| Crystal | Space group | Case | Method | Result | observed |
|---|---|---|---|---|---|
| monoclinic ordered CdSiSb₀.₅As₁.₅ | C2 | - | SevenNet-l3i5 (machine-learned potential) | Voigt–Reuss–Hill shear modulus 17.41 GPa; isotropic Young's modulus in the Voigt–Reuss–Hill (VRH) scheme 46.92 GPa; maximum phonon frequency at Γ (simulation cell) 322.4 cm-1; ΔH_mix relative to CdSiAs₂ (I4̄2d) and CdSiSb₂ (I4̄2d) 16.77 meV atom⁻¹; isotropic Poisson ratio (VRH) 0.347; longitudinal wave velocity of the polycrystalline aggregate 3.879 km s⁻¹ | - |
| monoclinic Ga₃In₃P₅As | Pm | neutral As-on-Ga antisite defect (site 2 of 3), simulation box of 24 atoms | HSE12s | calculated largest energy gap near the Fermi level 0.230 eV; calculated electronic gap between occupied and empty levels 0.230 eV; M_tot per cell 0.000 μ_B; highest spin magnetic moment among all atomic sites 0.000 μ_B | - |
| tetragonal CuSrSeF | P4/nmm | (100) slab, d_slab = 4.0 Å | r²SCAN | calculated electronic band gap 1.18 eV | CuSrSeF (P4/nmm): optical gap = 2.8 eV (at an unstated temperature, by optical transmission, on a film) |
| MgHfTiAg | Cmm2 | - | HISS+SOC | calculated electronic band gap 0.00 eV | - |